(110)-oriented Ni5Pt surface in P4/mmm, no. 123, 3.6 Å film; optPBE-vdW; calculated band gap: 0.0 eV
ordered Ga0.125Al0.875P in P-42m, no. 111, neutral missing Al atom (site 2 of 4), 64-atom cell, from the pure elements; r2SCAN; formation enthalpy: 5.4 eV
Au2Sn2Sb in Cmc21, Pb substituting for Sn (next to 3 Au and 1 Sb), 1 in 12; r2SCAN+rVV10 (remark: doubtful: it includes the strain energy of another functional's geometry); substitution energy: 0.0 eV
LaCaS2, (110) thin film, about 12 Å thick ({100} on the underlying cubic axes); MS0; near-Fermi-level density of states (DOS, window half-width ≈ 0.2 eV): 0.325 states/eV per atom
MoW3S4Te4, Cl substitutional on S (site 2 of 2) in a sheet, 1 in 12; r2SCAN+D3(BJ); calculated widest DOS gap near the Fermi level EF: 1.151 eV; calculated HOMO-LUMO energy gap ΔEHL: 0.000 eV
(100)-oriented ScSrSb surface in P4/nmm, no. 129, 11.3 Å film; MGGAC; conduction band minimum below the vacuum level: 3.5 eV
MoW3SeTe7 in P3m1, no. 156, neutral missing W atom (site 2 of 3), 36-atom cell; r2SCAN+rVV10 (remark: doubtful); net magnetic moment of the simulation cell (spin only): 0.459 μ_B; maximum local spin moment: 0.136 μ_B
(010)-oriented Co3Mn2Si surface in Cmmm, no. 65, 6.0 Å film; HSE06 (remark: doubtful: it includes the strain energy of another functional's geometry); surface energy σ: 1.8 J m-2
NiCoIr2 in I4/mmm, no. 139; PBEsol; elastic stiffness coefficient c13: 228.7 GPa; elastic stiffness coefficient c33: 402.1 GPa; elastic stiffness coefficient c44: 216.7 GPa; maximum local spin moment: 0.713 μ_B; Poisson's ratio from the Hill-averaged bulk and shear moduli: 0.271
(010)-oriented Sn4Cu2Ni surface in C2/m, no. 12, 6.2 Å film; PBEsol; near-Fermi-level density of states (DOS, window half-width ≈ 0.2 eV): 0.513 states/eV per atom
In2Al3P3S3 in Pmm2; PET-MAD-S 1.6 (machine-learned potential); polycrystalline shear modulus in the Voigt-Reuss-Hill approximation: 26.08 GPa; Young's modulus E in the Hill approximation: 66.40 GPa; highest zone-center phonon frequency of the computed cell: 457.7 cm⁻¹; Poisson's ratio from the Hill-averaged bulk and shear moduli: 0.273; polycrystalline longitudinal sound velocity: 5.076 km s⁻¹; shear sound speed (polycrystalline): 2.837 km s⁻¹
(110)-oriented CoCs3H6 surface in Fm-3m, no. 225, 12.4 Å film; HSE06; calculated band gap: 2.8 eV
AgPt9Y2 in P4/mmm, no. 123, neutral missing Pt atom (site 4 of 4), 24-atom cell, from the pure elements; r2SCAN (remark: doubtful); formation enthalpy: 1.1 eV
ordered Mg0.25Zn0.75O in Cmmm, no. 65; r2SCAN; lattice constant a: 6.018 Å; b lattice parameter: 8.513 Å; cell length c: 3.015 Å
InNaSi2O6 pyroxene, B substitutional on Si, 1 in 8; HSE12s; calculated HOMO-LUMO energy gap ΔEHL: 3.465 eV; net magnetic moment of the simulation cell (spin only): 1 μ_B; maximum local spin moment: 0.697 μ_B
AuNiBi2 in P-3m1, (10-10) surface, 15.0 Å film; vdW-DF3-opt1 (remark: doubtful: it includes the strain energy of another functional's geometry); surface energy σ: 0.8 J m-2
(001)-oriented AgRu5Y6 surface in Immm, no. 71, 21.5 Å film; PBEsol; work function: 3.6 eV
InCa3O in Pm-3m, no. 221; r2SCAN+SOC; near-Fermi-level density of states (DOS, window half-width ≈ 0.4 eV): 0.506 states/eV per atom
chalcopyrite MgSiAs2 in I-42d, Cr substituting for Si, 1 in 16; HSE06; calculated widest DOS gap near the Fermi level EF: 1.185 eV; calculated HOMO-LUMO energy gap ΔEHL: 1.185 eV; net magnetic moment of the simulation cell (spin only): 2 μ_B; maximum local spin moment: 2.953 μ_B; vs measured: undoped MgSiAs2 (I-42d): band gap = 1.83 eV
(101)-oriented ScY4S4 surface in I4/m, no. 87, 9.1 Å film; HISS; near-Fermi-level density of states (DOS, window half-width ≈ 0.2 eV): 0.496 states/eV per atom
ordered Hf0.75Zr0.25O2 in Amm2, no. 38, neutral missing O atom (site 1 of 6), 24-atom cell, from the pure elements; HSE06 (remark: doubtful); formation enthalpy: 6.2 eV
CsGaBiH in P3m1, (11-20) surface, 9.1 Å film; HISS (remark: doubtful: it includes the strain energy of another functional's geometry); surface energy σ: 0.3 J m-2
AgAl8 in I4/mmm, (110) surface, 12.1 Å film; HSE06; work function: 4.5 eV
PtGeSb in P21/c, (001) surface, 8.8 Å film; r2SCAN (remark: doubtful: it includes the strain energy of another functional's geometry); surface energy σ: 1.0 J m-2